| Crystal | Symmetry | Theory | V/N [Å³ per atom] | experimental value |
|---|---|---|---|---|
| hcp Eu | P63/mmc | r²SCAN | 42.7 | Eu (Im-3m): volume 47.13 Å³/atom (5 K, diffraction) |